DFT results

Compound  Symmetry  System  experimental value  Functional  Remark  Volume [Å^3/atom]
rh-In<sub>2</sub>O<sub>3</sub>  -  -  volume = 12.61 Å³/atom (diffraction)  PBE  -  13.3
Sn4C3Ge  Amm2  -  -  PBE  -  19.5
MnNi<sub>9</sub>Si<sub>2</sub>  P4/mmm  -  -  PBE  -  10.9
CoNiSi<sub>4</sub>  R-3m  [0001] axis strained uniaxially by +1.5%  -  MACE-MPA-0 (machine-learned potential)  -  13.2
InAlO<sub>3</sub>  P6<sub>3</sub>/mmc  biaxially strained by +1% in the (0001) plane  -  PET-MAD-S 1.6 (machine-learned potential)  -  11.0
Fe  I4/mmm  [100] axis strained uniaxially by +1.6%  unstrained Fe (Im-3m): volume = 11.78 Å³/atom (diffraction)  r2SCAN  -  11.6
PdFe  R-3m  -  -  EAM (force field)  -  13.3
ZrSe<sub>2</sub>  P4<sub>2</sub>/nmc  -  -  PET-OMat-S (machine-learned potential)  -  24.6
ordered HgS<sub>0.5</sub>Se<sub>0.5</sub>  P3m1  biaxially strained by -1.5% in the (0001) plane  -  Stillinger-Weber (force field)  -  26.1
Cu<sub>2</sub>ZnSnS<sub>4</sub>  I-42m  -  Cu2ZnSnS4 (I-4): volume = 20.02 Å³/atom (293 K, diffraction)  PET-OMat-S+D3(BJ) (machine-learned potential)  -  19.5
Hf<sub>2</sub>ZrAl  Pmm2  -  -  PET-MAD-S 1.6 (machine-learned potential)  -  21.0
Ti<sub>3</sub>NiSi<sub>4</sub>  Pm  biaxially strained by +2.25% in the (001) plane  -  PBEsol  -  13.8
TlCl  Fm-3m  -  TlCl (Pm-3m): volume = 29.68 Å³/atom (diffraction)  AM05  -  33.2
TiCo<sub>2</sub>Al  P4/mmm  [001] axis strained uniaxially by -3%  -  LDA  -  11.5
Cu<sub>2</sub>GaAlS<sub>4</sub>  I-4  biaxially strained by +0.75% in the (001) plane  -  PET-OMAD-S+D3(BJ) (machine-learned potential)  -  17.7
Ba<sub>6</sub>ZnV<sub>2</sub>O<sub>12</sub>  C2/m  -  -  PBE+U  -  15.7
MnSe2  Pa-3  +1% biaxial strain in the (001) plane  -  MACE-MPA-0 (machine-learned potential)  not the ground state  19.3
Ti<sub>2</sub>Ta<sub>2</sub>NbCo<sub>5</sub>  P4/mmm  biaxially strained by -3% in the (110) plane  -  vdW-DF  -  13.9
BaSrHfZrO6  P2/m  at 4 GPa  -  PBE  -  14.2
NaBa<sub>2</sub>Ta<sub>3</sub>O<sub>10</sub>  P4/mmm  -  -  PBE  -  15.5
ordered WSe<sub>1.5</sub>Te<sub>0.5</sub>  P3m1  under 8 GPa  -  rev-vdW-DF2  -  19.4
B1-MoN  Fm-3m  -  MoN (P63mc): volume = 10.01 Å³/atom (diffraction)  rev-vdW-DF2  -  10.1
ordered CdS<sub>0.75</sub>Te<sub>0.25</sub>  P3m1  -  -  PBEsol  -  27.0
rock-salt CrN  Fm-3m  -  volume = 8.92 Å³/atom (diffraction)  PBEsol  not the ground state  8.3
Ag<sub>4</sub>Cu<sub>3</sub>Al  Pmm2  biaxially strained by +3% in the (100) plane  -  LDA  -  14.6
ordered ZnS<sub>0.5</sub>Te<sub>0.5</sub>  R3m  -  -  vdW-DF-cx  -  23.8
VFeN<sub>2</sub>  P-4m2  [100] axis strained uniaxially by -1%  -  PBEsol  -  9.8
epsilon-FeSi  -  -  -  MACE-MPA-0 (machine-learned potential)  -  10.7
NaBiSe2  R-3m  -  -  r2SCAN  -  26.8
IrCo<sub>3</sub>  R-3m  -  -  SevenNet-0 (machine-learned potential)  -  12.2
Ta2WCN2  #38  -3% uniaxial strain along [010]  -  r2SCAN+rVV10  -  11.2
WNiSi  Amm2  at 6 GPa  -  PBEsol  -  11.9